{"formula": "Cd2OS", "sg": "Pna21", "case": "light: lamp, lifetime: 1, gap: HSE06, bands: semilocal", "xc": "AMSET (on r²SCAN+U's bands)", "μe in the photovoltaic cell [cm2/V·s]": 366.6, "hole mobility in the cell [cm2/V·s]": 6.6}
{"formula": "Th3CoSi2", "sg": "Pnma", "xc": "DFT-r2SCAN", "enthalpy of formation [eV per atom]": -0.61}
{"formula": "layered hexagonal MgMoN₂", "xc": "DFT-HSE06", "theoretical minimum direct band gap [eV]": 2.44, "crystallographic density Dx [g/cc]": 6.48, "E_hull (compound itself excluded from the hull) [meV per atom]": -234}
{"formula": "RbInTe2", "sg": "I4/mcm", "xc": "G0W0 with the Wannier-Mott model (from r²SCAN)", "remark": "estimated for the indirect exciton, with the direct one at 2.53 eV, and with the binding by the Wannier-Mott model", "theoretical Eg^opt (G0W0+BSE) [eV]": 2.25}
{"formula": "CLYC (CLYC)", "observed": "band gap = 7.5 eV (estimate from optical spectroscopy)", "xc": "DFT-HSE06", "theoretical band gap Eg [eV]": 6.33}
{"formula": "lithium scandium tetrafluoride", "sg": "I4₁/a", "xc": "DFT-r2SCAN", "theoretical band gap Eg [eV]": 7.00}
{"formula": "γ-CuI", "sg": "F-43m", "observed": "band gap = 3.06 eV (sphalerite, 298 K)", "xc": "DFT-HSE06", "theoretical band gap Eg [eV]": 2.67}
{"formula": "ThPtP", "sg": "P-6m2", "xc": "DFT-r2SCAN", "enthalpy of formation [eV per atom]": -1.49}